| formula | symmetry | system | experimental value | method | remark | result |
|---|---|---|---|---|---|---|
| C2H7N3S2 | P-1 | external pressure of 2 GPa | - | r2SCAN+rVV10 | - | mean atomic volume 8.9 Å³/atom |
| layered perovskite distrontium titanate | - | [110]–[001] shear strain: +3% | - | PBEsol | doubtful | harmonic average of the effective mass of holes over crystal directions 1.467 m₀ |
| zirconium(IV) telluride (ZrTe2) | P6_3mc | - | - | HSE06 | - | computed bandgap energy 0.00 eV |
| BaCaHgP2 | Cmc21 | - | - | PBEsol+D3 | - | effective mass of electrons 0.15 m₀ |
| AgAl4GdGe2 | R-3m | - | - | r2SCAN | - | mean atomic volume 20.0 Å³/atom |
| C6H14N2O10 | P-1 | - | a = 4.731, b = 7.883, c = 8.059 Å (single crystal, 93 K, single-crystal X-ray diffraction, on the paper's own axes) | r2SCAN+D3(BJ) | - | cell length b 7.797 angstrom; c 8.007 angstrom; D_calc 1.736 g/cc; avg. NN distance r_NN 1.068 angstrom |
| TaS2 | - | sheet | - | rev-vdW-DF2 | - | lowest q = 0 optical phonon frequency ν_opt (minus sign if imaginary) 221.0 cm^-1 |
| InSbSe2 | P4/mmm | - | - | GAM | - | lowest q = 0 optical phonon frequency ν_opt (minus sign if imaginary) -118.8 cm^-1 |
| As2BGa4Sb3 | Imm2 | - | - | PBEsol | - | E_form -0.04 eV atom⁻¹ |
| AlCu2InS2Se2 | P1 | external pressure of 1.5 GPa | - | HSE06 | - | effective mass of electrons 0.18 m₀ |
| AuNi3Sn3 | Cm | - | - | r2SCAN | - | density of states within about 0.2 eV of the Fermi energy 0.465 states/eV per atom |
| rhombohedral CuLaO3 | - | biaxially strained by -0.5% in the (0001) plane | - | AM05 | - | computed bandgap energy 0.00 eV |
| Pd8Mn | I4/mmm | no spin | - | HSE06 | - | density of states within about 0.4 eV of the Fermi energy 0.768 states/eV per atom |
| NaCdI3 | R-3 | - | - | PBEsol | doubtful | harmonic average of the effective mass of holes over crystal directions 0.959 m₀ |
| GeSSe | P6_3mc | - | - | LAK | - | computed bandgap energy 0.41 eV |
| AlIrLiNb | F-43m | - | - | PET-OMAD-S (machine-learned potential) | - | E_form -0.59 eV atom⁻¹ |
| Al3B2In2P7 | R3m | - | - | r2SCAN | - | mean atomic volume 19.4 Å³/atom |
| KO4Se | P-1 | under uniaxial strain of +2.25% in the [100] direction | - | SCAN | - | computed bandgap energy 4.06 eV |
| InS6Y3 | Cmc2_1 | under uniaxial strain of -1.5% in the [100] direction | - | SevenNet-0 (machine-learned potential) | - | mean atomic volume 23.8 Å³/atom |
| AsGa6N2P3 | P3m1 | - | - | r2SCAN | - | mean atomic volume 17.6 Å³/atom |
| Ba2RhSe6Sr | Fm-3m | - | - | r2SCAN | - | density of states within about 0.2 eV of the Fermi energy 1.036 states/eV per atom; DOS spin polarization near E_F -44.24 %; maximum spin magnetic moment on a single atom 0.414 Bohr magnetons |
| AgCoInSb | P2/m | - | - | mBEEF | - | density of states within about 0.2 eV of the Fermi energy 0.518 states/eV per atom |
| AlNbW6 | P4/mmm | under biaxial strain of +2.4% in the (001) plane, other dimensions fixed | - | CHGNet 0.3.0 (machine-learned potential) | - | strain energy 29.84 meV atom⁻¹; direction-averaged in-plane stress σ_ip (positive for tension) 11.52 GPa |
| copper cyanide (CuCN) | P6mm | biaxially strained by +2.4% in the (11-20) plane | - | PET-OMat-S+D3(BJ) (machine-learned potential) | - | mean atomic volume 14.8 Å³/atom |
| BaCl6Mo | R-3 | - | - | PBEsol+DMFT | - | maximum dynamically screened moment of a d shell in the paramagnetic state 1.838 Bohr magnetons; maximum equal-time d-shell moment 2.249 Bohr magnetons |
| CrIr3 | Pm-3m | - | - | BEEF-vdW | - | magnetic moment 0.32 μB/atom |
| barium zinc oxide (BaZnO2) | P3_121 | uniaxial [0001] strain of +2%, laterally clamped | - | PBEsol | - | effective mass of electrons 0.37 m₀ |
| AuIO2Sr2 | R-3m | - | - | MGGAC | doubtful | harmonic average of the effective mass of holes over crystal directions 6.536 m₀ |
| Co2GaIr2Mn2Si | P-4m2 | biaxially strained by +1.5% in the (001) plane | - | PBEsol | - | ε_⊥ (normal to the (001) plane) -1.961 % |
| Ag8TaZr | C2/m | - | - | WC | - | density of states within about 0.2 eV of the Fermi energy 0.439 states/eV per atom |
| HfTiC | P4/nmm | - | - | LAK | - | density of states within about 0.2 eV of the Fermi energy 0.516 states/eV per atom |
| MgMo2N4Zn | P-3m1 | under uniaxial strain of -2.4% in the [0001] direction | - | r2SCAN | - | computed bandgap energy 0.79 eV |